tetragonal Sr2SeH2 (I4/mmm, No. 139), under +6.75% shear between [110] and [001] by LDA (remark: without LO-TO splitting) => ω_max(Γ) 956 cm^-1
tetragonal FeRh2In (P4/mmm, No. 123), P = 6 GPa by SevenNet-l3i5 (machine-learned potential) (remark: doubtful: it relaxed to a cell whose proportions differ from the given one's by over 8%; without LO-TO splitting) => ω_max(Γ) 206 cm^-1
monoclinic TaSi4GeC4 (Cm, No. 8) by PET-OMat-S (machine-learned potential) (remark: without LO-TO splitting) => ω_max(Γ) 766 cm^-1
L12 Pt3In (Pm-3m, No. 221), +2.25% [111] uniaxial strain, lateral dimensions fixed by PBEsol (remark: without LO-TO splitting) => ω_max(Γ) 178 cm^-1
tetragonal BaGaAlSe4 (P4/nbm, No. 125), biaxially strained by +1.5% in the (001) plane by MACE-MPA-0 (machine-learned potential) (remark: without LO-TO splitting) => ω_max(Γ) 369 cm^-1
Y2AlSi2 (Immm), +1% biaxial strain in the (001) plane by HISS (remark: without LO-TO splitting) => ω_max(Γ) 383 cm^-1
2H-YCuO2, biaxially strained by +0.8% in the (10-10) plane by r2SCAN (remark: without LO-TO splitting) => ω_max(Γ) 721 cm^-1
rhombohedral CaY2SnO6 (R3, No. 146), biaxially strained by +1.5% in the (10-10) plane by HSE06 (remark: without LO-TO splitting) => ω_max(Γ) 598 cm^-1
trigonal Pd3PtAg2S6 (P-3m1, No. 164) by HSE06 (remark: without LO-TO splitting) => ω_max(Γ) 353 cm^-1
GaRhF6 (R-3), on the lattice of InRhF6 by PBEsol (remark: without LO-TO splitting) => ω_max(Γ) 591 cm^-1
orthorhombic Cs2KNaOI2 (Immm, No. 71), biaxially strained by -2.4% in the (001) plane by r2SCAN (remark: without LO-TO splitting) => ω_max(Γ) 271 cm^-1
tetragonal ordered Mg0.5Zn0.5Te (I-42d, No. 122), biaxially strained by +0.5% in the (110) plane by PET-OMAD-S (machine-learned potential) (remark: without LO-TO splitting) => ω_max(Γ) 252 cm^-1
tetragonal ScPd5Si (P4/mmm, No. 123) by PET-MAD-S 1.6 (machine-learned potential) (remark: without LO-TO splitting) => ω_max(Γ) 334 cm^-1
MgCdSSe (R3m) by PBEsol (remark: without LO-TO splitting) => ω_max(Γ) 309 cm^-1
trigonal HfTa4NbC6 (P3m1, No. 156) by PBEsol (remark: without LO-TO splitting) => ω_max(Γ) 689 cm^-1
orthorhombic SrPtO3 (Cmcm, No. 63) by PET-OMat-S+D3(BJ) (machine-learned potential) (remark: without LO-TO splitting) => ω_max(Γ) 611 cm^-1
BeNa2I3Br (Cm), on the lattice of BeAg2I3Br by PBEsol (remark: without LO-TO splitting) => ω_max(Γ) 502 cm^-1
tetragonal NiZn8 (I4/mmm, No. 139) by PBEsol (remark: without LO-TO splitting) => ω_max(Γ) 194 cm^-1
alpha-Zn2V2O7 (C2/c), -1.5% uniaxial strain along [001] by PBEsol (remark: without LO-TO splitting) => ω_max(Γ) 965 cm^-1
monoclinic Cu2HgSiS4 (Pc, No. 7) by PBEsol (remark: without LO-TO splitting) => ω_max(Γ) 504 cm^-1
monoclinic Hg2Ge2P3As (C2, No. 5) by PET-MAD-S 1.6 (machine-learned potential) (remark: without LO-TO splitting) => ω_max(Γ) 359 cm^-1
TiCrC2 (R3m), on the lattice of TiMoC2 by r2SCAN (remark: without LO-TO splitting) => ω_max(Γ) 606 cm^-1
monoclinic Ba2Cu2STeSe (Cm, No. 8), +2% biaxial strain parallel to (001), zero out-of-plane strain by PBEsol (remark: without LO-TO splitting) => ω_max(Γ) 252 cm^-1
monoclinic Sc6Bi2SbS3 (C2/m, No. 12), +1.6% [010] uniaxial strain, lateral dimensions fixed by r2SCAN (remark: without LO-TO splitting) => ω_max(Γ) 291 cm^-1
rhombohedral In (R-3m, No. 166) by PBEsol (remark: without LO-TO splitting) => ω_max(Γ) 183 cm^-1
tetragonal Cu2GaBSe4 (I-4, No. 82) by SevenNet-l3i5+D3(BJ) (machine-learned potential) (remark: without LO-TO splitting) => ω_max(Γ) 548 cm^-1
orthorhombic BaHgSe2 (Amm2, No. 38) by PBEsol (remark: without LO-TO splitting) => ω_max(Γ) 231 cm^-1
triclinic In2AlGa3As6 (P1, No. 1) by r2SCAN (remark: without LO-TO splitting) => ω_max(Γ) 353 cm^-1
orthorhombic HfNiSi (Pnma, No. 62) by PBEsol (remark: without LO-TO splitting) => ω_max(Γ) 407 cm^-1
zinc-blende CdO by PBEsol (remark: without LO-TO splitting) => ω_max(Γ) 337 cm^-1 [measured: CdO (rocksalt, Fm-3m): highest zone-centre phonon 262 cm⁻¹ (infrared measurements)]
HgGa4Bi4Te (R3m) by PET-OMat-S (machine-learned potential) (remark: without LO-TO splitting) => ω_max(Γ) 181 cm^-1
monoclinic HgSb2Se2Cl2 (C2/m, No. 12), +2.4% biaxial strain parallel to (001), zero out-of-plane strain by r2SCAN (remark: without LO-TO splitting) => ω_max(Γ) 218 cm^-1